First-principles data

Q: What does DFT-r2SCAN give for Mg2Cd4Y3Ag3 (space group No. 44)?
A: The volume is 21.6 Å³ per atom.

Task: estimate the DFT (LDA) result for Mo.
Answer: volume 15.0 Å³ per atom
Experiment gives Mo (Im-3m) a volume of 15.57 Å³/atom (diffraction).

Task: estimate the rVV10 result for Pb2CdO2I2 (space group No. 12).
Answer: volume 26.3 Å³ per atom

Q: What does optPBE-vdW give for HfZrTi2Ni4Si4 (space group Cm)?
A: The volume is 14.9 Å³ per atom.

Task: estimate the DFT-HSE06 result for ordered BeGe0.5Si0.5As0.5P1.5 (space group No. 1).
Answer: volume 17.5 Å³ per atom

Q: What does AM05 give for Pd3Sn (space group R-3m)?
A: The volume is 15.7 Å³ per atom.
Experiment gives Pd3Sn (Pm-3m) a volume of 15.71 Å³/atom (diffraction).

Q: What does DFT-r2SCAN give for V4WIr5 (space group No. 123)?
A: The volume is 13.9 Å³ per atom.

Task: estimate the DFT-PBEsol result for ordered In0.5Ga0.5As (space group No. 65).
Answer: volume 26.7 Å³ per atom

Task: estimate the DFT-PBEsol result for HfZrTi6Pd8In4Sb4 (space group C2).
Answer: volume 19.6 Å³ per atom

Q: What does DFT-r2SCAN give for CuIn2Sb2 (space group P21/c)?
A: The volume is 24.4 Å³ per atom.

Task: estimate the r²SCAN+SOC result for Ti3Ru (space group P4/mmm).
Answer: volume 15.8 Å³ per atom

Q: What does DFT-r2SCAN give for Ba4PBiO (space group I4mm)?
A: The volume is 35.2 Å³ per atom.